## calcium cobalt nickel silicide (CaCoNiSi2) (P42/mmc, no. 131)
HSE06 results
average DOS within approximately ±0.4 eV of the Fermi level: 0.445 states/eV per atom

## Ga2AlNAs2 (P-3m1), on the lattice of In2AlNAs2
HSE12 results
average DOS within approximately ±0.2 eV of the Fermi level: 0.282 states/eV per atom

## ordered In0.875Ga0.125P0.25As0.75 (Pmm2, no. 25)
SCAN0 results
computed minimum direct band gap: 1.302 eV

## Sr3Ni2O5 (Cmmm)
r²SCAN results
average DOS within approximately ±0.2 eV of the Fermi level: 0.395 states/eV per atom
largest local magnetic moment (spin contribution): 0.047 μB

## SnAsSe (Pnna, no. 52)
LDA results
computed minimum direct band gap: 1.145 eV

## WMo2Ni intermetallic (R-3m, no. 166)
PBEsol results
E_form: 0.33 eV per atom

## CuAg2VS3Se (Cm, no. 8)
vdW-DF3-opt2 results
orientationally averaged effective hole mass (harmonic average): 0.806 m_0

## ZnSnO3 (zinc tin trioxide) (Amm2, no. 38)
PBEsol results
remark: doubtful
computed VBM–CBM gap: 0.31 eV
experiment: ZnSnO3 (R-3): band gap = 3.7 eV (powder, optical absorption)

## Mg2CdBN3 (P63/mmc)
TM results
cell volume per atom: 13.7 Å^3/atom

## O3-lithium chromite, alternating spin-up and spin-down (10-11) planes
PBEsol results
largest local magnetic moment (spin contribution): 2.233 μB
energy relative to the FM-initialized state: -133.2 meV per Cr atom
experiment: LiCrO2 (R-3m): ordered moment = 2.68 μB (for Cr, give or take 0.13)

## Rb2CaSe2O8 (R-3m, no. 166)
SevenNet-l3i5 (machine-learned potential) results
C44: 15.78 GPa
Hill-averaged Poisson ratio: 0.299
polycrystalline longitudinal sound velocity: 3.894 km s⁻¹
aggregate shear-wave velocity VS: 2.085 km s⁻¹
Debye characteristic temperature from elastic data: 272.3 K

## PbTaNbV2O11 (R3m, no. 160)
r²SCAN results
length of lattice vector a: 5.566 angstrom
c-axis lattice parameter: 27.23 angstrom
density: 5.175 g/cm³
avg. NN distance rNN: 1.808 angstrom
smallest first-neighbour distance of tantalum: 1.930 angstrom
distance from tantalum to the furthest atom in its first coordination sphere: 2.013 angstrom

## CaLa2SiO6 (R-3)
MACE-MPA-0 (machine-learned potential) results
E_form: -3.28 eV per atom

## Ta2Ni2Zn3 (C2/m)
r²SCAN results
cell volume per atom: 13.9 Å^3/atom

## barium bismuth bromide (Ba2BiBr) (R-3m, no. 166), -2% (0001) biaxial strain
HSE06 results
computed VBM–CBM gap: 1.34 eV

## LiCu2InTiSe4 (P-42m, no. 111)
AK13 results
electron band mass: 3.28 m_0

## SeO2 (selenium(IV) oxide) (Pmc21, no. 26), +1.5% equibiaxial strain in (100), other strain components zero
HSE06+D3 results
computed VBM–CBM gap: 5.20 eV

## vanadium molybdenum silicide (V4MoSi3) (I4/mcm, no. 140)
SevenNet-l3i5 (machine-learned potential) results
cell volume per atom: 13.5 Å^3/atom

## Pt5Pd3 intermetallic (R-3m, no. 166)
r²SCAN results
computed VBM–CBM gap: 0.00 eV

## Au4Ni (I4/mmm)
MACE-MPA-0 (machine-learned potential) results
remark: without LO-TO splitting
top zone-centre optical mode: 181 cm-1

## Li2ThBi2 intermetallic (P-3m1, no. 164)
PBEsol results
computed minimum direct band gap: 0.887 eV

## Cd2Fe2Ge2N (C2/m, no. 12)
PBEsol+DMFT results
maximum dynamically screened moment of a d shell in the paramagnetic state: 0.296 μB
largest instantaneous d-shell magnetic moment: 1.797 μB
mass enhancement factor: 1.359

## AgAlSe2O8 (C2/m)
HSE06 results
length of lattice vector a: 8.236 angstrom
b-axis length: 5.300 angstrom
c-axis lattice parameter: 7.610 angstrom
density: 4.208 g/cm³
avg. NN distance rNN: 1.708 angstrom
lattice angle β of the conventional cell: 88.26 degrees

## sodium gallium telluride (NaGaTe2) (Cccm, no. 66)
LDA results
remark: doubtful: it includes the strain energy of another functional's geometry
E_form: -0.47 eV per atom

## sodium indium molybdenum fluoride (NaInMoF6) (P312, no. 149)
optB86b-vdW results
computed VBM–CBM gap: 0.00 eV

## BaCa2Sn intermetallic (Cmcm, no. 63)
PBEsol results
bulk modulus: 23 GPa

## CoNi5Ti intermetallic (I4mm, no. 107)
PET-OMat-S (machine-learned potential) results
cell volume per atom: 11.5 Å^3/atom

## C7H10O5 (P21, no. 4)
GLLB-SC results
electron band mass: 4.76 m_0

## CaO2 (calcium dioxide) (I41/amd, no. 141)
HSE12 results
remark: doubtful
computed VBM–CBM gap: 1.37 eV

## scandium rhodium germanide (ScRhGe) (P-62m, no. 189), -0.8% uniaxial strain parallel to [11-20]
r2SCAN+rVV10 results
average DOS within approximately ±0.2 eV of the Fermi level: 0.346 states/eV per atom
elastic strain energy: 0.666 meV atom⁻¹
tension-positive uniaxial stress: -1.678 GPa

## C6H14N4O4Te2 (P-1, no. 2)
r2SCAN+D3(BJ)-ATM results
E_form: -0.36 eV per atom

## YTa7O19 (P-6c2), +0.5% biaxial strain in the (0001) plane
PBEsol results
computed minimum direct band gap: 3.312 eV